Computed values

## hexagonal SrNiO3 (strontium nickelate) in P6_3mc, No. 186
HSE06 results
a-axis lattice constant: 5.399 Å
cell parameter along the c axis: 4.775 Å
density ρ: 5.352 g/cm^3
average nearest-neighbor distance ⟨dNN⟩: 1.997 Å

## rhombohedral Mg3HgS2Se2 in R3m, No. 160
evGW0@r2SCAN results
calculated smallest direct gap: 2.438 eV

## BaNb2O6 in C2/m, -1.6% uniaxial strain along [001]
GW (G0W0@r2SCAN) results
calculated smallest direct gap: 5.574 eV
observed: unstrained BaNb2O6 (C2221): band gap 3.84 eV (powder, diffuse reflectance)

## SnMoS2Se2 in P-6m2
LDA results
remark: without LO-TO splitting
maximum zone-center phonon frequency (no LO-TO splitting): 359 1/cm

## hexagonal LiBC (lithium borocarbide) in P-6m2, No. 187
PBEsol results
density ρ: 2.168 g/cm^3
average nearest-neighbor distance ⟨dNN⟩: 1.841 Å
a-axis lattice constant: 2.739 Å
cell parameter along the c axis: 3.509 Å
average of the 18 shortest interatomic distances from the Li site: 2.487 Å

## rhombohedral GeBi2Te4 in R-3m, No. 166
HSE06 results
calculated electronic band gap: 1.03 eV
observed: band gap 0.19 eV (trigonal)

## trigonal Ga3BN3P in P3m1, No. 156
optB88-vdW results
cell volume per atom: 11.8 Å3/atom

## monoclinic K3TaSe3S in Cm, No. 8
PBEsol results
transverse sound velocity vt of the polycrystalline aggregate: 1.558 km s⁻¹
θD^el: 163.4 K